Calculated properties

Within PET-MAD-S 1.6 (machine-learned potential), Ga2AsP in P21/m is found to have an E_f of -0.3 eV per atom.

When LiF (Fm-3m) is measured, the volume is 8.17 Å³/atom (diffraction). Within DFT-PBEsol, wurtzite lithium fluoride is found to have an average volume per atom of 10 Å³/atom.

Within PET-OMat-S (machine-learned potential), a sheet of In3AlGa2Se6 (strained +4.8% along both in-plane axes) is found to have a strain energy of 31.12 meV/atom and an average in-plane stress (tensile positive) of 2.762 N/m.

Within rSCAN, a sheet of VNbS4 is found to have an ionization potential of 6.2 eV.

MgCdS2 in R3m (+2% (0001) biaxial strain, out-of-plane dimension fixed) was studied in DFT-PBEsol (remark: without LO-TO splitting), where its highest phonon wavenumber at q = 0 (without LO–TO splitting) equals 317 cm⁻¹.

CsReS4 in I41/amd was studied in DFT-PBE, where its average volume per atom equals 37 Å³/atom.

Within DFT-PBE, Ti2SnO6 in C222 is found to have a unit cell dimension a of 5.780 angstrom, a cell parameter along the b axis of 10.31 angstrom, a cell length c of 6.438 angstrom, a mass density of 2.687 g/cm3 and a nearest-neighbor distance averaged over all atoms of 1.829 angstrom.

Ta3NbO10 in Pm was studied in PET-OMAD-S (machine-learned potential), where its average volume per atom equals 14 Å³/atom.

Within PBE+U, Mg4TiSnO8 in F-43m is found to have an orientationally averaged effective hole mass (harmonic average) of 1.034 m₀.

BaMg2Bi2 in P-3m1 (+1.5% biaxial strain in the (0001) plane) was studied in r2SCAN+rVV10, where its strain energy equals 3.567 meV/atom and its mean in-plane stress σ∥ (positive = tensile) equals 1.101 GPa.

AuTlO2 in R-3m was studied in PBE+D3(BJ), where its average volume per atom equals 15 Å³/atom.

Within PET-OMat-S (machine-learned potential), MgIrAs2 in R3m (remark: without LO-TO splitting) is found to have a highest phonon wavenumber at q = 0 (without LO–TO splitting) of 254 cm⁻¹.